Computed values

Within LDA, La2LuScGa4 [P4/mmm] is found to have a density of states within about 0.2 eV of the Fermi level of 0.629 states/eV per atom.
SnVMoS6 [P3m1] (at 4 GPa) was studied in rev-vdW-DF2, where its density of states within about 0.2 eV of the Fermi level equals 0.318 states/eV per atom, its spin polarisation near the Fermi level equals 16.88 % and its largest spin moment on one atom equals 0.926 μB.
Ta (tantalum) [Fd-3m] was studied in r2SCAN+SOC, where its density of states within about 0.2 eV of the Fermi level equals 1.038 states/eV per atom.
Within LDA, Ca3Ga4Si2 [C2/m] is found to have a density of states within about 0.2 eV of the Fermi level of 0.302 states/eV per atom.
Within LDA, B2 TiRu (under uniaxial strain of -0.75% in the [111] direction) is found to have a density of states within about 0.2 eV of the Fermi level of 0.262 states/eV per atom, a mean Fermi velocity of 7.153 10⁵ m/s, an energy relative to the unstrained cell of 0.652 meV/atom and a uniaxial stress, positive in tension of -1.878 GPa.
Experiment gives unstrained RbMnSb (P4/nmm) an ordered moment of 4.22 μB (powder, for Mn, 9.9 K, neutron diffraction). Within PBEsol, RbMnSb [P4/nmm] (on the lattice of RbMnBi) is found to have a density of states within about 0.2 eV of the Fermi level of 0.689 states/eV per atom, a spin polarisation near the Fermi level of -22.81 %, a largest spin moment on one atom of 3.871 μB, a magnetocrystalline anisotropy per volume (positive for an easy axis) of 0.270 MJ/m³ and an orbital moment of the most magnetic element of 0.051 μB.
FeCoPtMn5 [Pmm2] (keeping the FeCoPtNi5 lattice) was studied in PBEsol (remark: doubtful), where its density of states within about 0.2 eV of the Fermi level equals 1.060 states/eV per atom, its spin polarisation near the Fermi level equals 20.15 % and its largest spin moment on one atom equals 2.041 μB.
Within TM, LaCoSi [P4/nmm] is found to have a density of states within about 0.2 eV of the Fermi level of 0.476 states/eV per atom, a spin polarisation near the Fermi level of 36.84 % and a largest spin moment on one atom of 0.441 μB.
MgMn2C [R3m] was studied in r2SCAN, where its density of states within about 0.2 eV of the Fermi level equals 0.363 states/eV per atom, its mean Fermi velocity equals 3.272 10⁵ m/s, its spin polarisation near the Fermi level equals -41.48 %, its shear modulus (Hill average) equals 79.93 GPa, its Young's modulus (Hill average) equals 192.3 GPa and its elastic constant C11 equals 258.1 GPa.
Within rVV10, TiCr2S6 [C2/m] (under uniaxial strain of -1.5% in the [010] direction) is found to have a density of states within about 0.2 eV of the Fermi level of 0.467 states/eV per atom, a spin polarisation near the Fermi level of 68.91 %, a largest spin moment on one atom of 2.248 μB, an energy relative to the unstrained cell of 1.431 meV/atom and a uniaxial stress, positive in tension of -1.612 GPa.
Within r2SCAN, TaMoRu3Co3 [P-4m2] (sheared by +2.25% between the [100] and [001] axes) is found to have a density of states within about 0.2 eV of the Fermi level of 0.847 states/eV per atom, an energy relative to the unstrained cell of 3.952 meV/atom and a shear stress of 4.291 GPa.
Within HISS, MnFe2Cd [P4/mmm] is found to have a density of states within about 0.2 eV of the Fermi level of 0.423 states/eV per atom, a spin polarisation near the Fermi level of -44.11 % and a largest spin moment on one atom of 4.280 μB.